- Hf<sub>3</sub>ZrO<sub>8</sub> (No. 25): PBE (remark: doubtful: the result may have an error that comes from the set-up or the analysis) average electron effective mass 0.87 m0
- LiBiO3 (R3c), on the lattice of LiNbO3: MACE-MPA-0 (machine-learned potential) min. optical phonon freq. at Γ (imag. as negative) 136.4 1/cm
- Ga3AlN4 (Pm), -0.75% biaxial strain in the (001) plane: PBE direction-averaged hole mass m<sub>h</sub> (harmonic mean) 0.538 m0, E<sub>strain</sub> 1.595 meV/atom, average in-plane stress (tensile positive) -2.853 GPa
- InGa<sub>3</sub>N<sub>4</sub> (No. 156): TPSS direction-averaged hole mass m<sub>h</sub> (harmonic mean) 0.315 m0
- Ta<sub>2</sub>O<sub>5</sub> (tantalum pentoxide) (No. 55): PBE computed bandgap energy 3.15 eV [lab value: Ta2O5 (Amm2): band gap = 4.0 eV (powder, diffuse reflectance)]
- MnTiO3 (R3c), at 4 GPa: MACE-MPA-0 (machine-learned potential) average volume per atom 11.1 Å³/atom [lab value: MnTiO3 (R-3) at ambient pressure: volume = 10.89 Å³/atom (diffraction)]
- NaTl<sub>3</sub>Li<sub>4</sub>S<sub>4</sub> (No. 215): PBE direction-averaged hole mass m<sub>h</sub> (harmonic mean) 0.764 m0
- Mg<sub>4</sub>Sn<sub>2</sub>SiGeO<sub>12</sub> (No. 146): r2SCAN+rVV10 average volume per atom 10.0 Å³/atom